1. Nb₃CS₂ (space group P3̄m1, No. 164), at 12 GPa: PBE calculated E_gap 0.0 eV
2. hexagonal ZnSe, (101̄0) in-plane biaxial strain of +2.4%: HSE06@PBE calculated E_gap 1.9 eV; vs experimental value: unstrained ZnSe (wurtzite, P63mc): band gap = 2.8 eV (0 K, direct)
3. half-Heusler LiMgP, [110] axis strained uniaxially by +0.5%: GW (G₀W₀@PBE) calculated E_gap 2.3 eV; vs experimental value: unstrained LiMgP (F-43m): band gap = 2.43 eV (optical)
4. KMgAs (space group P4/nmm, No. 129): MS2 calculated E_gap 1.6 eV
5. RuCo₃NiSi₁₀ (space group Cm, No. 8), at 4 GPa: PBEsol calculated E_gap 0.0 eV
6. ZrTiS₂Se₂ (space group Pm, No. 6), +2.4% biaxial strain parallel to (100), zero out-of-plane strain: LDA calculated E_gap 0.0 eV
7. Ge: PBE0 calculated E_gap 0.7 eV
8. cubic ZrOS: HSE06@PBE calculated E_gap 3.8 eV